DFT results

When NaYIr5Ag5 (Cmm2) (at 9 GPa) is calculated with r2SCAN+SOC, the density of electronic states g(E) within roughly 0.4 eV on either side of the Fermi level is 0.568 states/eV per atom.

When cubic Sr2CrReO6 (No. 225) is calculated with DFT (PBEsol) (remark: doubtful), the density of electronic states g(E) within roughly 0.2 eV on either side of the Fermi level is 0.514 states/eV per atom.

We ran DFT (PBE) on trigonal YNdO3 (No. 156) and found that its atomic volume is 14.6 Å³/atom.

We ran DFT (r2SCAN) on a 2D sheet of PbSnO2 (remark: doubtful) and found that its EA is 3.11 eV.

We ran DFT (PBEsol) on rhombohedral ZnPtF6 (No. 148) (-1% [11-20] uniaxial strain) (remark: doubtful) and found that its harmonic average of the effective mass of holes over crystal directions is 3.177 m₀.

We ran LDA+U on PbOS (P4/nmm) (on the lattice of MoOS) and found that its density of electronic states g(E) within roughly 0.2 eV on either side of the Fermi level is 0.586 states/eV per atom.

We ran DFT (PBEsol) on a 2D sheet of MoTiSe3Te (constrained to the ZrTiSe3Te lattice) and found that its density of electronic states g(E) within roughly 0.2 eV on either side of the Fermi level is 0.695 states/eV per atom.

We ran DFT (PBE) on orthorhombic GeWO5 (No. 38) and found that its theoretical density is 6.221 g/cm³, its average nearest-neighbor distance is 1.877 Å, its lattice parameter a is 3.727 Å, its cell parameter along the b axis is 3.768 Å, its c-axis length is 12.79 Å and its Ge-site bond length averaged over the 5 nearest neighbours is 1.913 Å.

When LuH3O3 (P63) is calculated with DFT (PBE), the effective mass of electrons is 0.46 m₀.

When α-Bi2SeO5 (Aem2) (+1.5% uniaxial strain along [001], other dimensions held) is calculated with PBE+D3(BJ), the harmonic average of the effective mass of holes over crystal directions is 1.808 m₀, the strain energy per atom is 0.954 meV/atom and the σ (uniaxial, tension positive) is 1.645 GPa.

When LiIrAl2 (Fm-3m) is measured, the volume is 13.54 Å³/atom (diffraction). When cubic LiIrAl2 (No. 225) is calculated with DFT (PBEsol), the atomic volume is 13.5 Å³/atom.

We ran MACE-MPA-0+D3(BJ) (machine-learned potential) on rhombohedral InGaSeTe (No. 160) and found that its atomic volume is 29.6 Å³/atom.

When tetragonal Pb2TiSnO6 (No. 123) is calculated with hybrid DFT (HSE06), the calculated minimum vertical band gap is 3.475 eV.

Measurements on Ge (α, Fd-3m) find a density of 5.32 g/cm³. When Ge-II is calculated with DFT (PBEsol), the theoretical density is 6.571 g/cm³, the average nearest-neighbor distance is 2.657 Å, the lattice parameter a is 5.128 Å, the c-axis length is 2.792 Å and the minimum distance from Ge to any other atom is 2.657 Å.

When Pb2MnNiO5 (Ima2) is calculated with DFT (r2SCAN), the maximum local spin moment is 3.550 μ_B.

When tetragonal Rb2FBr (No. 127) (-1% [100] uniaxial strain) is calculated with DFT (PBE), the effective mass of electrons is 0.41 m₀.